Computed values

With HSE06, we obtain for Cs2SeI4 (space group I4/mmm) (+2.4% biaxial strain in the (001) plane) a volume of 55.7 Å³/atom.
Calculations on Ag3Ga2Sr (space group P6/mmm, #191) with MACE-MPA-0 (machine-learned potential) yield a volume of 21.7 Å³/atom.
Calculations on SrCaO2 (space group P4/mmm) with SevenNet-l3i5+D3(BJ) (machine-learned potential) yield a volume of 15.6 Å³/atom.
With TPSSh, we obtain for Cu3S3TeV (space group R3m, #160) a volume of 21.1 Å³/atom.
With LDA, we obtain for AgB2CuS2Se2 (space group C2, #5) (-0.8% biaxial strain in the (010) plane) a volume of 15.7 Å³/atom.
With r2SCAN, we obtain for C2SiTi (space group R3m, #160) (-0.5% uniaxial strain along [0001]) a volume of 11.7 Å³/atom.
Experiment gives Ge (Fd-3m) a volume of 22.63 Å³/atom (298 K, diffraction). With Tersoff (force field), we obtain for germanium (space group P42/mnm, #136) a volume of 26.3 Å³/atom.
With r2SCAN, we obtain for InO2Y (space group R-3m, #166) a volume of 16.6 Å³/atom.